DFT results

Crystal, Symmetry, experiment, Functional, Volume per atom [Å3/atom]
CsGa2Ta8Te8, No. 83, -, r2SCAN, 28.4
TaAl12, No. 176, -, PBEsol, 16.2
WMoB, No. 69, -, r2SCAN, 12.2
La2O2(O2), C2/m, -, r2SCAN, 15.5
CuZn2GaTe4, Pc, -, r2SCAN, 27.9
Pa4ZrN5, No. 87, -, PBEsol, 14.2
NaPd4Si4, No. 97, -, r2SCAN, 17.8
Tl2SrTe2, No. 166, -, rev-vdW-DF2, 36.7
SrSiP2, P41212, -, r2SCAN, 23.0
CaNb2Se4, No. 57, -, r2SCAN, 22.8
Mo3ReSi8, No. 123, -, r2SCAN, 13.2
NiAs-type lanthanum monoiodide, -, volume 32.46 Å³/atom (diffraction), r²SCAN+rVV10, 32.8
calcium thorium phosphate, No. 62, -, HSE06, 13.2
CuSc7Zr4N12, No. 166, -, r2SCAN, 11.9
Hf5Ti2N8, No. 63, -, r2SCAN, 11.2
TbRhAl2, No. 63, -, r2SCAN, 18.8